PBE+SOC run on Al1 B2 Ti3 (P6₃/mmc) finished: density of states within about 0.4 eV of the Fermi level = 0.669 states/eV per atom
PBE run on Mo1 N2 W1 (Cc) finished: density of states within about 0.4 eV of the Fermi level = 0.389 states/eV per atom
vdW-DF-cx run on HfZrNbN3 (P-3m1), +2% uniaxial strain along [11-20] finished: density of states within about 0.4 eV of the Fermi level = 0.397 states/eV per atom
rVV10 run on nickel oxide (P4/nmm) finished: density of states within about 0.4 eV of the Fermi level = 0.856 states/eV per atom, spin polarisation near the Fermi level = -12.70 %, shear modulus (Hill average) = 29.44 GPa, Young's modulus (Hill average) = 79.39 GPa, elastic constant C11 = 352.8 GPa, elastic constant C12 = 87.89 GPa; vs experiment: NiO (Fm-3m): shear modulus = 90.8 GPa (at 298 K, from the elastic constants), Young's modulus = 231.9 GPa (single crystal, 298 K)
PBE run on Fe4 O9 Ta2 (P3̄c1), under biaxial strain of +1.5% in the (0001) plane, other dimensions fixed finished: density of states within about 0.4 eV of the Fermi level = 0.544 states/eV per atom, spin polarisation near the Fermi level = -99.96 %, largest spin moment on one atom = 3.610 μB, energy relative to the unstrained cell = 5.224 meV/atom, mean in-plane stress, positive in tension = 5.150 GPa
r²SCAN+rVV10 run on Al1 B1 Sb2 (Amm2) (remark: doubtful) finished: density of states within about 0.4 eV of the Fermi level = 0.301 states/eV per atom
LDA run on Nb1 O8 Ti2 W1 (Pm) finished: density of states within about 0.4 eV of the Fermi level = 0.414 states/eV per atom
r2SCAN run on Ge1 Pt5 Ru1 Si5 (Pm) finished: density of states within about 0.4 eV of the Fermi level = 0.239 states/eV per atom